| Compound | Symmetry | System | Functional | Remark | Result | expt. |
|---|---|---|---|---|---|---|
| perovskite cesium calcium fluoride | - | - | GW (G0W0@PBE) | - | calculated E<sub>g</sub> (direct) 10.42 eV | - |
| HfSTe | - | two-dimensional structure, +3.6% biaxial strain in its plane | DFT (PBEsol) | doubtful | ionization potential 4.72 eV | - |
| trigonal In<sub>2</sub>Al<sub>2</sub>N<sub>3</sub>Sb | P3m1 | - | optB88-vdW | - | calculated VBM–CBM gap 0.00 eV | - |
| trigonal CuCdInO<sub>3</sub> | P3m1 | at 20 GPa | DFT (r2SCAN) | - | volume per atom 11.0 A^3/atom | - |
| orthorhombic CdSb<sub>2</sub> | Pna2<sub>1</sub> | - | DFT (PBE) | - | wavenumber of the lowest-lying optical phonon at the Brillouin zone centre (negative if imaginary) 28.87 1/cm | - |
| PbSiCSn | P3m1 | - | SevenNet-l3i5 (machine-learned potential) | - | wavenumber of the lowest-lying optical phonon at the Brillouin zone centre (negative if imaginary) 31.57 1/cm | - |
| monoclinic ordered CdS<sub>0.8</sub>Se<sub>0.2</sub> | Cm | - | PET-OMAD-S (machine-learned potential) | - | G<sub>VRH</sub> 15.90 GPa; Young's modulus (Voigt–Reuss–Hill average) 43.76 GPa; ν<sub>VRH</sub> 0.376; polycrystalline longitudinal sound velocity 3.985 km s⁻¹; polycrystalline transverse sound velocity 1.777 km s⁻¹; elastic Debye temperature θ<sub>D</sub> 203.2 K | - |
| BaSr2Ge3O9 | P4/mmm | on the lattice of BaSr2Sn3O9 | DFT (r2SCAN) | - | mean nearest-neighbor separation 2.194 Å; mean distance d<sub>avg</sub> of the 6 nearest atoms from the Ge site 2.045 Å | - |
| monoclinic B<sub>6</sub>P<sub>5</sub>N | Cm | +1.5% shear strain between [100] and [010] | GFN1-xTB (tight binding) | - | m<sub>e</sub>* 0.72 m0 | - |
| chalcopyrite cadmium germanium arsenide | - | +1.5% biaxial strain in the (001) plane, other dimensions held | DFT (r2SCAN) | doubtful: differences from other cells or methods may come from unequal k-meshes, smearings or other settings; without LO-TO splitting | highest-frequency Γ mode without LO–TO splitting 251 1/cm | unstrained CdGeAs2 (I-42d): highest zone-centre phonon = 273.7 cm⁻¹ (room-temperature micro-Raman) |
| LaAgO2 | R-3m | - | DFT (PBEsol) | - | calculated E<sub>g</sub> (direct) 2.971 eV | - |
| antimony selenide (Sb<sub>2</sub>Se<sub>3</sub>) | - | two-dimensional structure | DFT (PBE) | - | electron affinity 4.95 eV | - |
| tetragonal KMnP | P4/nmm | +1.5% biaxial strain in the (001) plane | DFT (PBE) | not the ground state | net spin moment 0.54 μB per atom | - |
| CaSrSn2O6 | P4/mmm | - | PW91 | - | calculated E<sub>g</sub> (direct) 2.225 eV | - |
| I-gold(I) bromide | I4<sub>1</sub>/amd | +2% biaxial strain in the (110) plane, other dimensions held | PBE+D3(BJ) | - | mean nearest-neighbor separation 2.437 Å; minimum distance from Br to its nearest neighbors 2.437 Å; maximum distance from Br to its first-shell neighbors 2.437 Å | - |
| cubic HfS<sub>2</sub>O<sub>6</sub> | Pa-3 | - | DFT-LDA | doubtful: it includes the strain energy of another functional's geometry | heat of formation -2.29 eV atom⁻¹ | - |